| Crystal | Symmetry | Method | Result | expt. |
|---|---|---|---|---|
| antifluorite Be2B | - | AM05 | a 4.555 Å | a = 4.67 Å (cubic) |
| tetragonal Ba2Cu3O4Cl2 | I4/mmm | SCAN | a 5.482 Å; cell length c 14.112 Å | a = 5.514, c = 13.824 Å (polycrystal, 298 K, XRD Rietveld refinement) |
| hexagonal K2ReH9 | P-62m | revPBE | a 9.809 Å; cell length c 5.770 Å | a = 9.585, c = 5.532 Å (powder, synchrotron X-ray diffraction) |
| Heusler Pd2ZrAl | - | SCAN | a 6.397 Å | a = 6.39 Å (L2_1, polycrystal, powder XRD Rietveld) |